DFT results

| crystal | symmetry | theory | result | measured |
|---|---|---|---|---|
| SrSnS2 | Pm | vdW-DF-cx | density 4.35 g/cm³; energy above competing phases 10 meV/atom | - |
| RbVMoO6 | Cc | DFT-r2SCAN | static permittivity 23.2 | - |
| ScNb2C2P | P63/mmc | DFT-r2SCAN | density 5.99 g/cm³; energy above competing phases 117 meV/atom; cohesive energy 6.79 eV/atom; states at Fermi level 0.17 per eV per atom | - |
| Zr2AuIn | I4/mmm | DFT-PBEsol | logarithmic mean energy of the phonons that couple 11.3 meV; London penetration depth without defects 45 nm; coherence length without defects 271 nm; spread of the superconducting gap over the Fermi surface 39 %; product of λ and the phonons' mean square energy 118 meV² | - |
| LiGe | P-6m2 | DFT-r2SCAN | volume 16.2 Å³ per atom | LiGe (I41/a): volume 17.23 Å³/atom (293 K, diffraction) |
| YRh6B4 | P-6m2 | DFT-r2SCAN | net moment 0.00 μB per atom | - |
| Ca5Pt3 | I4/mcm | DFT-r2SCAN | spin polarisation of the current, negative for the minority spin 0.0 %; lowest plasma frequency of any direction 2.52 eV; highest plasma frequency of any direction 2.94 eV; resistivity times mean free path 34.3 10⁻¹⁶ Ω m²; resistivity times mean free path, along the best axis 27.8 10⁻¹⁶ Ω m²; resistivity times mean free path, along the worst axis 38.9 10⁻¹⁶ Ω m² | - |
| Cs3LuF6 | Fm-3m | DFT-HSE06 | calculated band gap 7.58 eV | - |
| LaRhSi3 | I4mm | DFT-r2SCAN | volume 18.0 Å³ per atom | - |
| LiBaSb | Pnma | DFT-HSE06 | calculated least direct gap 1.03 eV | - |
| Sc3AsSe2Cl2 | Immm | a calculation of effective masses (r²SCAN on HSE06+D3's structure, without spin-orbit coupling) | mean hole mass 0.38 mₑ; density-of-states mass of the electrons 1.99 mₑ; electron mass in the lightest direction 0.31 mₑ; electron mass in the heaviest direction 5.63 mₑ; electrons' distance to the next band at their edge 0.26 eV; density-of-states mass of the holes 0.83 mₑ | - |
| Na2PdC2 | P-3m1 | a learned potential, Reuss's bound at 300 K, on a structure that the potential relaxed and DFT didn't | Reuss bulk modulus at 300 K by a learned potential 31.4 GPa | - |
| LaOsI | P-3m1 | r²SCAN+rVV10 | energy of formation -0.90 eV per atom | - |
| Na5Bi2H | Amm2 | DFT-r2SCAN | net moment 0.00 μB per atom | - |
| Mo5Ge3 | I4/mcm | DFT-r2SCAN | spin polarisation of the current, negative for the minority spin 0.0 %; lowest plasma frequency of any direction 3.02 eV; highest plasma frequency of any direction 3.43 eV; resistivity times mean free path 17.0 10⁻¹⁶ Ω m²; resistivity times mean free path, along the best axis 14.3 10⁻¹⁶ Ω m²; resistivity times mean free path, along the worst axis 18.8 10⁻¹⁶ Ω m² | - |
| HfO(ClO2)2 | C2/m | DFT-r2SCAN | volume 19.9 Å³ per atom | - |
| MgMn2As2 | P-3m1 | DFT-r2SCAN | density-of-states mass of the electrons 3.13 mₑ; electron mass in the lightest direction 1.18 mₑ; electron mass in the heaviest direction 1.22 mₑ; electrons' distance to the next band at their edge 0.66 eV; density-of-states mass of the holes 1.41 mₑ; hole mass in the lightest direction 0.31 mₑ | - |
| Zr11TiO24 | P1 | DFT-r2SCAN | volume 11.3 Å³ per atom | - |
| NaAlH4(001) surface | I41/a | DFT-r2SCAN | surface energy 0.20 J/m² | - |
| YbAuSi | Imm2 | DFT-r2SCAN | volume 19.5 Å³ per atom | volume 19.49 Å³/atom (diffraction) |
| Mg2PbP2 | P-3m1 | DFT-HSE06 | calculated least direct gap 1.21 eV | - |
| ScInS2Cl2 | Pmmn | DFT-r2SCAN | energy of formation -1.67 eV per atom | - |
| NbO2(OCN) | P21 | rev-vdW-DF2 | net moment 0.00 μB per atom | - |
| LaRu2Ge2 | I4/mmm | DFT-r2SCAN | volume 18.9 Å³ per atom | - |